{"formula": "ScNbO4", "sg": "I-4m2", "xc": "HSE06", "calculated band gap [eV]": 3.56, "experimental value": "ScNbO4 (monoclinic wolframite-type, P2/c): band gap = 4.8 eV (powder, UV-vis diffuse reflectance)"}
{"formula": "Bi7Cr3Cs3Sb2", "sg": "P1, triclinic", "xc": "r2SCAN", "magnetization M [μB/atom]": 0.00}
{"formula": "CaCrO4", "sg": "I41/amd", "xc": "r²SCAN+U", "calculated min. direct gap [eV]": 2.60}
{"formula": "Li2O4TiZn", "sg": "Pc, monoclinic", "xc": "r2SCAN", "cell volume per atom [Å^3/atom]": 11.1}
{"formula": "ZnMnGe2N4", "sg": "P21", "xc": "r2SCAN", "calculated band gap [eV]": 1.48, "experimental value": "ZnMnGe2N4 (alloy, Pna21): band gap = 2.6 eV (diffuse reflectance)"}
{"formula": "B2GdIr3", "sg": "P6/mmm, hexagonal", "xc": "r2SCAN", "E_f [eV per atom]": -0.73}
{"formula": "CsCuSe4W", "sg": "I-4, tetragonal", "xc": "r²SCAN+rVV10", "cell volume per atom [Å^3/atom]": 28.7}
{"formula": "BrO4SSc", "sg": "P4/nmm, tetragonal", "xc": "HSE06", "calculated band gap [eV]": 5.24}
{"formula": "AgLuTe2", "sg": "R-3m", "xc": "r²SCAN+rVV10", "theoretical density [g cm⁻³]": 8.02, "energy relative to competing phases [meV/atom]": 61, "atomisation energy per atom [eV per atom]": 4.13, "experimental value": "AgLuTe2 (trigonal, CuScS2 type, P3m1): density = 8.06 g/cm³ (X-ray)"}
{"formula": "FeLa2O6V", "sg": "P-1, triclinic", "xc": "r²SCAN+U", "calculated min. direct gap [eV]": 0.98}
{"formula": "Cl2FLa", "sg": "C2/c, monoclinic", "case": "non-spin-polarized", "xc": "r2SCAN", "calculated min. direct gap [eV]": 4.89}
{"formula": "BeNb", "sg": "Pm-3m, cubic", "case": "non-spin-polarized", "xc": "r2SCAN", "theoretical density [g cm⁻³]": 6.28, "DOS at EF [per eV per atom]": 0.713}